At the optB88-vdW level, TaCu3Se3Te in R3m shows a calculated band gap of 1.4 eV.
According to DFT-HSE06, Mn2PbI6 in C2/m has a calculated band gap of 3.3 eV.
At the rMS-RPBEl level, In2ScLaN4 in Cmmm shows a calculated band gap of 0.0 eV.
At the HISS level, Ru2SrGe2 in I4/mmm shows a calculated band gap of 0.0 eV.
According to HSE06+D3(BJ), PtS2Cl6 in P-1 (at 6 GPa) has a calculated band gap of 2.9 eV.
According to PBEsol0, ordered AgScS1.5Se0.5 in C2 (-2% biaxial strain in the (001) plane) has a calculated band gap of 3.3 eV.
According to HISS, SnCdZnO3 in P-3m1 has a calculated band gap of 1.1 eV.
According to rVV10, CdI2-type silicon disulfide has a calculated band gap of 1.3 eV.
According to DFT-PBEsol, HfBaN2 in I-42d (on the lattice of BaTiN2) has a calculated band gap of 2.2 eV. Measurements on unstrained HfBaN2 (P4/nmm) find a band gap of 2.17 eV (polycrystal, optical absorption edge).
At the AM05 level, TaTiCrC3 in Imm2 shows a calculated band gap of 0.0 eV.
At the DFT-r2SCAN level, Bi2TeO6 in Ccce shows a calculated band gap of 2.0 eV.
According to GW (G0W0 from r2SCAN), IrCsRb2O6 in Fm-3m has a calculated band gap of 2.1 eV.